Simulation summary

SOGGA11 gives chromium diphosphide (CrP₂) (P6₃/mmc, #194) a V/N of 15 A^3/atom.

r²SCAN+SOC gives Mo₂Si₃C₅ (R3m, #160) (biaxially strained by +2% in the (0001) plane) a V/N of 12 A^3/atom.

r²SCAN gives Cd₂Zn₃O₅ (Imm2, #44) a V/N of 13 A^3/atom.

r²SCAN+D3(BJ)-ATM gives Cs4AuHCl2 (P2/m) a V/N of 42 A^3/atom.

HISS predicts that NbWRu₆Si₄ (I4/mmm, #139) (-0.5% [001] uniaxial strain) has a V/N of 13 A^3/atom.

PBEsol gives rock-salt lanthanum monoselenide a V/N of 27 A^3/atom. Experiment gives it a volume of 27.65 Å³/atom (diffraction).

LDA gives Bi₂STeCl₂ (P3m1, #156) a V/N of 28 A^3/atom.

r²SCAN predicts that CsOsF6 (R-3) (-1.5% uniaxial strain along [1-100]) (remark: doubtful: two programs disagree under PBEsol) has a V/N of 18 A^3/atom.

PBEsol gives Au4SnSiBi4 (Pm) a V/N of 25 A^3/atom.

r²SCAN predicts that SrHfNbVO₈ (Cm, #8) has a V/N of 16 A^3/atom.

PBEsol gives MgCd₂HgSeTe₃ (Cm, #8) a V/N of 32 A^3/atom.

PBEsol gives Ca₂InSn (P4/mmm, #123) a V/N of 27 A^3/atom.